formula & space group & case & method & remark & result & measured \\
\hline
cubic CaRuO3 & Pm-3m & on the lattice of SrRuO3 & r²SCAN & - & density of states within about 0.2 eV of the Fermi level 0.226 states/eV per atom; spin polarisation near the Fermi level -69.61 %; largest spin moment on one atom 1.156 μB & - \\
KLiTa2O6 & R32 & - & SevenNet-l3i5 (machine-learned potential) & - & formation energy -2.62 eV per atom & - \\
Mn4N & Pm-3m & - & SevenNet-l3i5 (machine-learned potential) & - & volume 10.5 Å³ per atom & volume = 11.57 Å³/atom (diffraction) \\
zirconium bromide ZrBr4 & P2/c & +1.5% equibiaxial strain in (001) & rev-vdW-DF2 & doubtful: the k-points may have missed a band edge, or a crossing of bands & mean electron effective mass 3.15 electron masses & - \\
CdI2-type MnI2 & - & under 6 GPa pressure & rev-vdW-DF2 & not the ground state; without LO-TO splitting & highest zone-center phonon frequency 203 cm⁻¹ & - \\
Al4 As3 Sb1 & Amm2 & - & PBEsol & doubtful: it includes the strain energy of another functional's geometry & formation energy -0.32 eV per atom & - \\
B1 YBi & - & - & PBE & - & volume 31.6 Å³ per atom & - \\
Ge1 H1 Sc1 Sr1 & P-6m2 & - & r²SCAN & - & bulk modulus 54 GPa & - \\
Bi1 Sb1 Se3 & - & two-dimensional (2D) nanosheet & r²SCAN & doubtful & electron affinity 4.93 eV & - \\
BiSbTe3 & P3m1 & - & HSE06@PBE & - & computed smallest direct gap 0.523 eV & - \\
strontium titanium zirconium oxide Sr2TiZrO6 & P4/mmm & - & PBE & - & volume 13.6 Å³ per atom & - \\
Pt2 Se4 Te2 V1 & C2/m & - & PBEsol & - & net magnetic moment 0.18 μB per atom & - \\
indium gallium sulfide In3GaS6 & R3 & - & PBEsol & - & hole mass (harmonic mean over directions) 0.641 m_e & - \\
gadolinium thallium telluride GdTl9Te6 & I4/m & - & PBE+U & - & formation energy -0.64 eV per atom & - \\
Pt2Co2GeSi3 & Pm & - & PET-OMat-S (machine-learned potential) & without LO-TO splitting & highest zone-center phonon frequency 397 cm⁻¹ & - \\
CSi5 & P3m1 & - & LDA & - & volume 16.1 Å³ per atom & - \\
AlB2-type TiB2 & P6/mmm & -2% biaxial strain in the (11-20) plane & PBEsol & - & strain normal to the (11-20) plane 0.554 % & - \\
Mn2FeZnC & P4/mmm & +1.6% uniaxial strain along [001], other dimensions held & PBE & doubtful & energy relative to the unstrained cell 3.156 meV/atom & - \\
strontium zirconium oxide SrZrO3 & Pm-3m & keeping the SrTiO3 lattice & HSE06 & - & computed smallest direct gap 5.286 eV & - \\
Mo2Ru5Co intermetallic & Amm2 & +2% equibiaxial strain in (010) & MACE-MPA-0 (machine-learned potential) & - & energy relative to the unstrained cell 18.68 meV/atom; mean in-plane stress, positive in tension 10.33 GPa & - \\
GaAl3NSb3 & Cm & - & PET-MAD-S 1.6 (machine-learned potential) & - & volume 23.4 Å³ per atom & - \\
C3 Hf3 N8 & Imm2 & - & LDA & - & density of states within about 0.4 eV of the Fermi level 0.121 states/eV per atom & - \\
hafnium zirconium titanium oxide HfZrTi2O8 & Pmmm & - & PET-OMat-S (machine-learned potential) & - & volume 11.8 Å³ per atom & - \\
scandium tantalum oxide ScTaO4 & P-4m2 & - & SevenNet-0 (machine-learned potential) & - & formation energy -3.07 eV per atom & - \\